{"formula": "CdPb2Se3", "sg": "#71", "xc": "HSE06", "formation energy [eV atom⁻¹]": -0.60}
{"formula": "ZnSiO3", "sg": "#161", "xc": "PBEsol+D3", "remark": "doubtful: it includes the strain energy of another functional's geometry", "formation energy [eV atom⁻¹]": -2.19, "experiment": "ZnSiO3 (phase not stated): formation enthalpy -306.95 kcal/mol (298 K)"}
{"formula": "WNi3", "sg": "P4/mmm", "xc": "MACE-MPA-0 (machine-learned potential)", "atomic volume [Å3/atom]": 12.2}
{"formula": "In4AuAg", "sg": "#164", "case": "superlattice, 2/2 stacking", "xc": "PET-OMAD-S (machine-learned potential)", "modulus of rigidity (Hill average) [GPa]": 12.37, "Young's modulus (Voigt–Reuss–Hill average) [GPa]": 34.60, "Poisson's ratio (Voigt–Reuss–Hill average)": 0.398, "isotropic aggregate VP [km s⁻¹]": 2.770, "transverse wave speed cT in a polycrystalline solid [km s⁻¹]": 1.139, "θD from the mean sound velocity [K]": 136.6}
{"formula": "Cd6YLa", "sg": "#129", "case": "superlattice, 2/2 stacking", "xc": "HISS", "atomic volume [Å3/atom]": 24.0}
{"formula": "Ga2Mn2Se5", "case": "freestanding sheet, 2L, θ = 180°, Se aligned over a deeper Se atom", "xc": "rVV10", "work function φ [eV]": 4.24}
{"formula": "GaCrVC", "sg": "#164", "xc": "PBEsol+DMFT", "largest paramagnetic-state d-shell local moment at long times [Bohr magnetons]": 0.275, "largest instantaneous d-shell magnetic moment [Bohr magnetons]": 1.932, "quasiparticle mass enhancement factor m*/mb": 1.264}
{"formula": "HfV3", "sg": "P4/nmm", "xc": "HSE06", "formation energy [eV atom⁻¹]": 0.09}
{"formula": "GaAlCuCo2Ti", "sg": "#25", "case": "superlattice, 1/1 stacking", "xc": "PET-OMat-S (machine-learned potential)", "K0 [GPa]": 140}
{"formula": "PtYSi2", "sg": "#63", "xc": "vdW-DF-cx", "calculated band gap Eg [eV]": 0.00}
{"formula": "Ag2AsPSe2", "sg": "Pmn21", "case": "2 + 2 superlattice", "xc": "r²SCAN", "remark": "doubtful: the average over energy may be far from the value at the Fermi level itself, and can even change the other way", "N(E) within ~0.4 eV of EF [states/eV per atom]": 0.135}
{"formula": "delafossite AlAgO2", "sg": "#166", "xc": "r2SCAN0", "calculated band gap Eg [eV]": 3.87, "experiment": "band gap 3.2 eV (3-layer polytype, powder, diffuse reflectance)"}
{"formula": "IrFe3Ti2Hf2", "sg": "#99", "case": "superlattice, 2/2 stacking", "xc": "PBEsol+SOC", "remark": "doubtful", "N(E) within ~0.4 eV of EF [states/eV per atom]": 0.693}
{"formula": "simple hexagonal Sn", "xc": "r²SCAN", "atomic volume [Å3/atom]": 27.5, "experiment": "Sn (I41/amd): volume 27.05 Å³/atom (diffraction)"}
{"formula": "CrB-type YSi", "sg": "#63", "xc": "PBEsol", "N(E) within ~0.4 eV of EF [states/eV per atom]": 0.542}
{"formula": "GaAlN2", "sg": "#156", "case": "superlattice, 1/1 stacking", "xc": "PBEsol", "atomic volume [Å3/atom]": 10.9}